Calculated properties

Zn₃SSeTe (space group P3m1) by SevenNet-0 (machine-learned potential) => modulus of rigidity (Hill average) 18.70 GPa, Hill Young's modulus EH 50.44 GPa, elastic modulus C11 83.72 GPa, elastic modulus C12 43.17 GPa, elastic modulus C13 37.26 GPa, elastic modulus C33 97.53 GPa
H2CdSiO4 (space group Pm) by MACE-MPA-0 (machine-learned potential) => modulus of rigidity (Hill average) 64.34 GPa, Hill Young's modulus EH 164.8 GPa, polycrystalline Poisson's ratio ν (Hill average) 0.280, polycrystalline P-wave velocity 6.511 km s⁻¹, aggregate shear-wave velocity VS 3.597 km s⁻¹, Debye temperature from elastic constants 582.0 K
CaSO₄ (space group F4̄3m) by GGA-PBEsol => modulus of rigidity (Hill average) 5.44 GPa, Hill Young's modulus EH 15.73 GPa, elastic modulus C11 51.48 GPa, elastic modulus C12 45.89 GPa, elastic modulus C44 8.49 GPa [observed: CaSO4 (anhydrite, Cmcm): shear modulus 29.1 GPa (isotropic polycrystalline average), Young's modulus 87 GPa]
In₂O₃ (space group Fdd2) by PET-OMat-S (machine-learned potential) => modulus of rigidity (Hill average) 53.35 GPa, Hill Young's modulus EH 139.6 GPa, polycrystalline Poisson's ratio ν (Hill average) 0.308, polycrystalline P-wave velocity 5.170 km s⁻¹, aggregate shear-wave velocity VS 2.721 km s⁻¹, Debye temperature from elastic constants 387.3 K [observed: In2O3 (phase not stated): Young's modulus 160.03 GPa (film, 298 K, crystallised by plasma bombardment at -800 V bias, on glass, 30 nm indentation depth, nanoindentation)]
1T-SnSe₂ (space group P3̄m1) by PBE+D3(BJ) => modulus of rigidity (Hill average) 19.59 GPa, Hill Young's modulus EH 49.38 GPa, elastic modulus C11 102.8 GPa, elastic modulus C12 28.37 GPa, elastic modulus C13 17.96 GPa
PtIn2 (space group Fm-3m) by PET-MAD-S 1.6 (machine-learned potential) => modulus of rigidity (Hill average) 22.02 GPa, Hill Young's modulus EH 60.99 GPa, elastic modulus C11 119.1 GPa, elastic modulus C12 72.96 GPa, elastic modulus C44 21.35 GPa, polycrystalline Poisson's ratio ν (Hill average) 0.385
Li3N (space group P6/mmm) by GGA-PBE => modulus of rigidity (Hill average) 34.58 GPa, Hill Young's modulus EH 85.53 GPa, elastic modulus C11 125.0 GPa, elastic modulus C12 31.55 GPa, elastic modulus C13 7.06 GPa [observed: C11 114 GPa (acoustic slopes of measured phonon dispersion curves), C12 38 GPa (acoustic slopes of measured phonon dispersion curves)]
NbTa₂CN₂ (space group Imm2) by PET-OMat-S (machine-learned potential) => modulus of rigidity (Hill average) 160.4 GPa, Hill Young's modulus EH 405.0 GPa
ZnAg (space group P4/mmm), initial structure: P4/mmm by MACE-MPA-0 (machine-learned potential) (remark: doubtful) => modulus of rigidity (Hill average) 19.88 GPa, Hill Young's modulus EH 55.44 GPa, elastic modulus C11 92.98 GPa, elastic modulus C12 84.49 GPa, elastic modulus C44 47.83 GPa, polycrystalline Poisson's ratio ν (Hill average) 0.394
ordered Hf₀.₅Zr₀.₅S₂ (space group P3m1) by PET-OMat-S+D3(BJ) (machine-learned potential) => modulus of rigidity (Hill average) 25.17 GPa, Hill Young's modulus EH 62.46 GPa, elastic modulus C11 133.7 GPa, elastic modulus C12 32.33 GPa, elastic modulus C13 9.87 GPa, elastic modulus C33 45.61 GPa
VTaSe₅ (space group Pm) by PET-OMAD-S (machine-learned potential) (remark: doubtful: it relaxed to a cell whose proportions differ from the given one's by over 8%) => modulus of rigidity (Hill average) 4.80 GPa, Hill Young's modulus EH 12.35 GPa, polycrystalline Poisson's ratio ν (Hill average) 0.287, polycrystalline P-wave velocity 1.776 km s⁻¹, aggregate shear-wave velocity VS 0.970 km s⁻¹, Debye temperature from elastic constants 104.6 K
NbTaAg₂O₆ (space group R3̄) by SevenNet-0 (machine-learned potential) => modulus of rigidity (Hill average) 53.47 GPa, Hill Young's modulus EH 144.8 GPa, elastic modulus C11 248.4 GPa, elastic modulus C12 114.3 GPa, elastic modulus C13 132.3 GPa, elastic modulus C33 232.0 GPa
ordered FeSn₀.₅Si₀.₅ (space group P6̄m2) by MACE-MPA-0 (machine-learned potential) => modulus of rigidity (Hill average) 56.53 GPa, Hill Young's modulus EH 148.0 GPa, elastic modulus C11 220.1 GPa, elastic modulus C12 126.8 GPa, elastic modulus C13 53.14 GPa, elastic modulus C33 260.0 GPa
GeSSe (space group P3m1) by PET-MAD-S 1.6+D3(BJ) (machine-learned potential) => modulus of rigidity (Hill average) 19.74 GPa, Hill Young's modulus EH 50.85 GPa, elastic modulus C11 128.6 GPa, elastic modulus C12 56.28 GPa, elastic modulus C13 12.01 GPa, elastic modulus C33 34.44 GPa
PbSi₂C₃ (space group P6₃mc) by PET-OMat-S (machine-learned potential) => modulus of rigidity (Hill average) 107.9 GPa, Hill Young's modulus EH 261.4 GPa, elastic modulus C11 302.6 GPa, elastic modulus C12 76.34 GPa, elastic modulus C13 55.71 GPa, elastic modulus C33 381.6 GPa
ZnMgGe₄O₁₀ (space group Amm2) by r²SCAN => modulus of rigidity (Hill average) 76.48 GPa, Hill Young's modulus EH 202.7 GPa, polycrystalline Poisson's ratio ν (Hill average) 0.325, polycrystalline P-wave velocity 7.478 km s⁻¹, aggregate shear-wave velocity VS 3.806 km s⁻¹